{"compound": "GeBi2Te4", "space_group": "I-4m2", "method": "MACE-MPA-0 (machine-learned potential)", "formation energy per atom [eV per atom]": -0.11, "lab value": "GeBi2Te4 (R-3m): formation enthalpy -149.8 kJ/mol (powder, 298 K, EMF of concentration cells)"}
{"compound": "SnMoTe4", "space_group": "#10", "method": "r2SCAN meta-GGA", "remark": "doubtful: it includes the strain energy of another functional's geometry", "formation energy per atom [eV per atom]": -0.10}